{"formula": "orthorhombic Ti2TaNbSi2Ge2", "sg": "Pmm2", "case": "(010) in-plane biaxial strain of +2%, no out-of-plane cell relaxation", "xc": "DFT-PBE", "mean nearest-neighbour (NN) spacing [Å]": 2.631, "d_min(Ti–first shell) [Å]": 2.588, "maximum first-shell Ti–neighbour separation r_max [Å]": 3.100}
{"formula": "trigonal SnGe2SeTe2", "sg": "P3m1", "xc": "DFT-PBEsol", "a [Å]": 4.170, "c lattice constant [Å]": 10.43, "mass density [g/cc]": 6.325, "mean nearest-neighbour (NN) spacing [Å]": 2.841, "d_min(Te–first shell) [Å]": 2.840, "maximum first-shell Te–neighbour separation r_max [Å]": 3.096}
{"formula": "orthorhombic VPF", "sg": "Cmmm", "xc": "DFT-PBE", "remark": "not the ground state; doubtful: it includes the strain energy of another functional's geometry", "heat of formation [eV atom⁻¹]": -1.17}
{"formula": "Ga5AlN6", "sg": "P3m1", "case": "+2.4% biaxial strain in the (0001) plane", "xc": "GFN1-xTB (tight binding)", "energy difference ΔE with respect to the unstrained lattice [meV/atom]": 9.358, "avg. in-plane stress (+ = tension) [GPa]": 4.636}
{"formula": "orthorhombic Ba4CaZr5O15", "sg": "Cmmm", "xc": "r2SCAN0", "calculated energy band gap [eV]": 5.80}
{"formula": "hexagonal MoHf2C3", "sg": "P63mc", "xc": "DFT (r2SCAN)", "remark": "doubtful: it includes the strain energy of another functional's geometry", "heat of formation [eV atom⁻¹]": -0.25}
{"formula": "monoclinic HfPt2NiSi4", "sg": "Pm", "xc": "DFT-PBEsol", "volume per atom [Å³/atom]": 15.1}
{"formula": "SbB7N8", "sg": "Pmm2", "xc": "WC", "near-Fermi-level density of states (DOS, window half-width ≈ 0.4 eV) [states/eV per atom]": 0.155}
{"formula": "hexagonal LiMg4As3", "sg": "P-6m2", "xc": "DFT-PBEsol", "volume per atom [Å³/atom]": 21.3}
{"formula": "NaH", "sg": "Fm-3m", "experiment": "volume 14.53 Å³/atom (diffraction)", "xc": "DFT-PBE", "volume per atom [Å³/atom]": 14.2}
{"formula": "tetragonal In5PAs4", "sg": "I-4m2", "xc": "GFN1-xTB (tight binding)", "volume per atom [Å³/atom]": 27.8}
{"formula": "monoclinic Al2S3", "sg": "Cc", "xc": "rev-vdW-DF2", "harmonic average of the effective mass of holes over crystal directions [m₀]": 1.418}
{"formula": "cubic HfO2", "sg": "Fm-3m", "experiment": "HfO2 (monoclinic, P21/c): band gap 5.8 eV", "xc": "HSE06@PBE", "calculated energy band gap [eV]": 5.59}
{"formula": "orthorhombic SrRuO3", "sg": "Imma", "experiment": "SrRuO3 (orthorhombic perovskite, Pnma): saturation moment per atom 0.28 μB", "xc": "DFT-PBEsol", "magnetization M [Bohr magnetons per atom]": 0.00}
{"formula": "monoclinic Fe3PtB4", "sg": "Pm", "case": "using the Fe3CoB4 cell parameters", "xc": "DFT-PBEsol", "magnetization M [Bohr magnetons per atom]": 0.26}
{"formula": "monoclinic Ge5C7", "sg": "Cm", "xc": "PET-MAD-S 1.6 (machine-learned potential)", "G_Hill [GPa]": 98.09, "Hill-averaged Young's modulus [GPa]": 241.0}
{"formula": "monoclinic Sb2O5", "sg": "P21/c", "case": "under 2.5 GPa pressure", "experiment": "Sb2O5 (C2/c) at ambient pressure: density 6.7 g/cm³", "xc": "DFT (r2SCAN)", "a [Å]": 9.718, "b [Å]": 4.833, "c lattice constant [Å]": 7.168, "mass density [g/cc]": 6.813, "mean nearest-neighbour (NN) spacing [Å]": 1.934, "d_min(Sb–first shell) [Å]": 1.879}
{"formula": "orthorhombic Zr2SiGe", "sg": "Pmmm", "xc": "DFT-PBEsol", "mass density [g/cc]": 6.482, "mean nearest-neighbour (NN) spacing [Å]": 2.732, "a [Å]": 3.809, "b [Å]": 3.918, "c lattice constant [Å]": 4.861, "mean distance d_avg of the 12 nearest atoms from the Zr site [Å]": 2.980}
{"formula": "trigonal AlBAs2", "sg": "P-3m1", "xc": "DFT (LDA)", "near-Fermi-level density of states (DOS, window half-width ≈ 0.2 eV) [states/eV per atom]": 0.333}
{"formula": "cubic LiAg7", "sg": "Fm-3m", "xc": "DFT (LDA)", "heat of formation [eV atom⁻¹]": -0.08}
{"formula": "CsCl-type MgLi", "xc": "revPBE", "calculated energy band gap [eV]": 0.00}
{"formula": "tetragonal Fe", "sg": "I4/mmm", "case": "-2% (100) biaxial strain", "experiment": "unstrained Fe (Im-3m): volume 11.84 Å³/atom (diffraction)", "xc": "DFT-PBE", "volume per atom [Å³/atom]": 10.4}
{"formula": "cubic CdNi2O4", "sg": "Fd-3m", "case": "spin-paired calculation", "xc": "DFT (r2SCAN)", "relative energy E_rel (FM-initialized state taken as zero) [meV per Ni atom]": 363.9}
{"formula": "cubic Zr3TiSe8", "sg": "P-43m", "xc": "HSEsol", "calculated direct band gap [eV]": 1.067}